{"formula": "Sr2Ca2Bi2Se", "sg": "I4/mmm", "xc": "DFT-r2SCAN", "me* [m_e]": 0.10}
{"formula": "Ag2SiO3", "sg": "P212121", "case": "+1.5% biaxial strain in the (001) plane, other dimensions held", "xc": "DFT-HSE06", "computed smallest valence-to-conduction band gap at the same k-point [eV]": 2.057}
{"formula": "Pb2AlLiO6", "sg": "P-31m, No. 162", "xc": "MACE-MPA-0 (machine-learned potential)", "average volume per atom [Å3/atom]": 11.9}
{"formula": "Pd3GdB", "sg": "Pm-3m, No. 221", "expt.": "volume 14.25 Å³/atom (diffraction)", "xc": "HISS", "average volume per atom [Å3/atom]": 16.0}
{"formula": "RhLiSi2", "sg": "P4/nmm, No. 129", "xc": "DFT-HSE06", "average volume per atom [Å3/atom]": 14.3}
{"formula": "ordered W0.5Mo0.5S0.5Se1.5", "sg": "Pm, No. 6", "case": "-1.6% strain applied along the [010] axis", "xc": "PBE0@PBE", "computed VBM–CBM gap [eV]": 2.03}
{"formula": "Al6CrZr", "sg": "P4/mmm, No. 123", "xc": "PET-OMat-S (machine-learned potential)", "E_form [eV per atom]": -0.30}
{"formula": "Zr3MgC", "sg": "Pm-3m, No. 221", "xc": "DFT-r2SCAN", "B0 [GPa]": 125}
{"formula": "AgPt2Cr", "sg": "P4/mmm, No. 123", "xc": "BEEF-vdW", "E_form [eV per atom]": -0.19}
{"formula": "Pd7NiZr4Mg4", "sg": "Cm, No. 8", "xc": "optPBE-vdW", "DOS within ~0.4 eV of EF [states/eV per atom]": 0.644}
{"formula": "ordered Sr0.5Ca0.5CuAl3", "sg": "Amm2, No. 38", "xc": "r2SCAN+rVV10", "E_form [eV per atom]": -0.31}
{"formula": "PbLiRbF6", "sg": "P312, No. 149", "xc": "DFT-PBEsol", "me* [m_e]": 1.13}